Crystal & Symmetry & Case & Method & Remark & Atomic volume [Å3/atom] & experimental value \\
\hline
PuRu & Pm-3m & +1.6% uniaxial strain along [110] & PBEsol & doubtful & 18 & unstrained PuRu (Pm-3m): volume 19.03 Å³/atom (diffraction) \\
W2Pd2AgAu & Imma & - & PBEsol & - & 16 & - \\
NaScSe2 & P63/mmc & - & PBEsol & - & 23 & - \\
Cd5MgS5Te & P3m1 & - & HSE06 & - & 27 & - \\